According to PBEsol, Cd incorporated on the Li sublattice in lithium fluoride (LiF) (space group Fm$\bar{3}$m) (substituted fraction x = 1/16) has a substitution energy of 6.08 eV.
At the PBEsol level, ordered Zr$_{0.5}$Ti$_{0.5}$N (space group P$\bar{6}$m2) shows an average volume per atom of 10.6 A^3/atom.
According to LDA, neutral Mo on the Se site (site 2 of 3) in NbMoSe$_{3}$Te (space group P3m1) (biaxial ε$_{∥}$ = +0.8%, (0001) plane in the ordered lattice's basis, cell size 24 atoms, μ$_{i}$ at pure-element values) (remark: doubtful: it includes the strain energy of another functional's geometry) has a defect formation energy of 3.96 eV.
At the PBE+D3(BJ) level, As incorporated on the Te sublattice in ordered GaTe$_{0.5}$Se$_{0.5}$ (space group P$\bar{6}$m2) (substituted fraction x = 1/8) shows a theoretical E$_{gap}$ (HOMO-LUMO) of 0.000 eV.
At the HSE06@PBE level, an isolated sheet of Janus SnSSe (space group P3m1) (4-layer slab) shows a theoretical E$_{gap}$ of 1.07 eV. As measured, SnSSe (alloy, P-3m1) has a band gap of 1.59 eV (nanostructure, diffuse reflectance).
At the r2SCAN+D4 level, γ-CuBr (space group F-43m) shows a bulk modulus K of 52 GPa. Experiment gives it a bulk modulus of 38.7 GPa.
According to PBEsol, neutral Sc on the Ta site in ScTaC$_{2}$ (space group P6$_{3}$/mmc) (calculated in a cell of 32 atoms) has a mean outward displacement of first-shell atoms from the defect site of 0.051 angstrom and a largest host-atom relaxation distance of 0.317 angstrom.
At the PBE+D3(BJ) level, the neutral Se self-interstitial in rocksalt strontium selenide (32-site supercell, μ_Se at the Se-rich limit) (remark: doubtful: it includes the strain energy of another functional's geometry) shows a defect formation energy of 1.92 eV.
According to HSEsol, TiZr$_{2}$SnS$_{8}$ (space group C2/m) (remark: doubtful: it includes the strain energy of another functional's geometry) has a formation energy referenced to the R$\bar{3}$m phases of TiSn$_{3}$S$_{8}$ and TiZr$_{3}$S$_{8}$ of 35.01 meV atom⁻¹.
At the r2SCAN+rVV10 level, Cu$_{4}$MnCdSn$_{2}$S$_{8}$ (space group Amm2) shows a net magnetic moment μ of 0.31 μB per atom.
According to PBEsol, a (010)-oriented SnPbSi$_{4}$Ge$_{6}$ surface (space group Cm) (18.3 Å thick film) has an average nearest-neighbor distance ⟨d$_{NN}$⟩ of 2.452 angstrom, a separation of the film's two opposite outermost atomic planes of 17.59 angstrom and a shortest interatomic distance d$_{min}$ of 2.379 angstrom.
According to HSE06@PBE, an isolated sheet of ordered InSe$_{0.75}$S$_{0.25}$ (space group Cm) (1-layer) has a theoretical E$_{gap}$ of 2.38 eV.
According to PET-OMat-S+D3(BJ) (machine-learned potential), ZrSnS$_{4}$ (space group P2/m) has an average volume per atom of 22.3 A^3/atom.
According to PBEsol, a (010)-oriented PtNiSi$_{2}$ surface (space group Pmc2$_{1}$) (17.6 Å thick film) (remark: doubtful: it includes the strain energy of another functional's geometry) has an E$_{surf}$ of 2.32 J m⁻².
According to r²SCAN, zincblende zinc oxide has an arithmetic mean of the Voigt and Reuss shear moduli of 41.09 GPa, a Hill-averaged Young's modulus of 113.0 GPa, a single-crystal elastic constant C11 of 176.2 GPa, a single-crystal elastic constant C12 of 136.9 GPa and a single-crystal elastic constant C44 of 67.02 GPa. In the lab, ZnO (P63mc) shows a Young's modulus of 123.5 GPa (ceramic, pore-free). In the lab, ZnO (zincite, P63mc) shows a shear modulus of 44.2 GPa (polycrystal, 298 K, 99% dense, ultrasonic interferometry).
At the SevenNet-l3i5+D3(BJ) (machine-learned potential) level, thorium tritelluride (ThTe$_{3}$) (space group P2$_{1}$/m) shows a formation energy of -0.95 eV per atom.